Calculated properties

Formula & Symmetry & Case & observed & Functional & Remark & Result \\
\hline
(100)-oriented tetragonal thallium monosulfide surface & I4/mcm & film thickness 7.7 Å & - & LDA & - & IP 5.94 eV \\
(10$\bar{1}$0)-oriented In$_{2}$AlPAs$_{2}$ surface & P$\bar{3}$m1 & film thickness 13.4 Å & - & mTASK & - & D(E) averaged from about 0.2 eV below to about 0.2 eV above E$_{F}$ 0.196 states/eV per atom \\
HfSn$_{3}$S$_{2}$Se$_{6}$ & P2/m & phosphorus replacing sulfur, 1 out of 4 & - & r2SCAN+D3(BJ) & - & theoretical energy separation between the highest filled and lowest empty states 0.000 eV \\
CsPH & P1 & potassium replacing cesium (10-fold site), 1 out of 12 & - & DD-r2SCANH & - & theoretical largest energy gap near the Fermi level 3.853 eV; theoretical energy separation between the highest filled and lowest empty states 3.853 eV \\
(10$\bar{1}$0)-oriented ZrNbMn$_{4}$ surface & P$\bar{3}$m1 & film thickness 8.3 Å & - & r2SCAN+rVV10 & doubtful: it includes the strain energy of another functional's geometry & E$_{surf}$ 2.44 J/m^2 \\
LaAuS$_{2}$ & Pmma & - & - & PET-MAD-S 1.6 (machine-learned potential) & without LO-TO splitting & top zone-centre optical mode 336 cm⁻¹ \\
(100)-oriented YBiV$_{2}$O$_{8}$ surface & I$\bar{4}$m2 & film thickness 3.6 Å & bulk Bi0.5Y0.5VO4 (alloy, I41/amd): band gap = 2.7 eV (diffuse reflectance onset) & LDA & - & theoretical bandgap 3.21 eV \\
Ti$_{3}$AgCu$_{4}$ & Pmm2 & nickel replacing silver, 1 out of 4 & - & r2SCAN+rVV10 & - & ΔE$_{sub}$ -0.61 eV \\
Cd3Zn2Se2Te3 & Imm2 & - & - & PET-OMat-S (machine-learned potential) & - & cell volume per atom 30.9 Å³ per atom \\
Y$_{3}$Al & Pm$\bar{3}$m & - & - & HSE12s & - & D(E) averaged from about 0.2 eV below to about 0.2 eV above E$_{F}$ 1.043 states/eV per atom; average Fermi velocity 3.586 10⁵ m/s \\
CsCl-type iron monosilicide & - & gallium replacing iron, 1 out of 16 & - & r2SCAN & - & ΔE$_{sub}$ 4.20 eV \\
Au$_{4}$Ag$_{4}$Sn & I4/mmm & neutral silver vacancy defect, 27-atom cell, μ$_{i}$ = μ$_{i}$(pure element) & - & r2SCAN+SOC & doubtful: it includes the strain energy of another functional's geometry & formation energy 0.66 eV \\
CN6Nb6W & P3m1 & tantalum-on-niobium substitution (Ta(Nb)) (site 2 of 6), with 5.56% tantalum & - & r2SCAN+SOC & - & D(E) averaged from about 0.4 eV below to about 0.4 eV above E$_{F}$ 0.134 states/eV per atom \\
CaZnHf2N4 & Cmcm & - & - & r2SCAN & - & unit-cell parameter a 3.262 Å; lattice constant b 10.86 Å; lattice parameter c 11.29 Å \\
HfTiGe & P31m & tantalum replacing hafnium, 1 out of 9 & - & r2SCAN & - & unit-cell parameter a 7.025 Å; lattice parameter c 3.679 Å; ⟨d⟩ from the doped site to its 11 NNs 2.941 Å; volume change per atom -1.035 % \\
MgSnGeO$_{3}$ & Cm & - & - & HSE06 & - & onset of the high-absorption region (α ≥ 10/μm) 3.197 eV; spectral reflectance at 589 nm 15.94 %; RI at 589 nm 2.329; k (589 nm) 0.000; RI at 193 nm 1.787; k (193 nm) 1.212 \\